With r²SCAN+rVV10, we obtain for AuBi2Cs (space group P2/m, monoclinic) a volume per atom of 37.1 Å³/atom.
Calculations on Cr2O7Rb2 (space group C2/c, monoclinic) with r2SCAN yield a volume per atom of 17.8 Å³/atom. Experimentally, it has a volume of 17.69 Å³/atom (diffraction).
With r2SCAN, we obtain for EuNaO8S2 (space group P21/m, monoclinic) a volume per atom of 13.1 Å³/atom.
Calculations on Ba2Cu3O6Sr (space group P4/mmm, tetragonal) with r2SCAN yield a volume per atom of 15.3 Å³/atom.
With r²SCAN+rVV10, we obtain for BaLa3S4 (space group P63/mmc, hexagonal) a volume per atom of 26.7 Å³/atom.
Calculations on Ba3Cu2Rb2S10Sb2 (space group C2/m, monoclinic) with r²SCAN+rVV10 yield a volume per atom of 25.5 Å³/atom.
With r2SCAN, we obtain for RuSb2Zr5 (space group I4/mcm, tetragonal) a volume per atom of 21.7 Å³/atom.
With r2SCAN, we obtain for N6SrZr4 (space group Cmcm, orthorhombic) a volume per atom of 13.4 Å³/atom.
Calculations on Sr6AsN2I3 (space group C2/m) with r²SCAN+rVV10 yield a volume per atom of 29.4 Å³/atom.
With r²SCAN+rVV10, we obtain for C10H2F4O2S (space group P-1, triclinic) a volume per atom of 11.3 Å³/atom. In experiments on it, the volume is 11.88 Å³/atom (120 K, diffraction).
Calculations on Ba3PtAs (space group P21/c) with r²SCAN+rVV10 yield a volume per atom of 35.4 Å³/atom.
Calculations on Ta3Nb2Ir (space group Cmmm) with r2SCAN yield a volume per atom of 17.2 Å³/atom.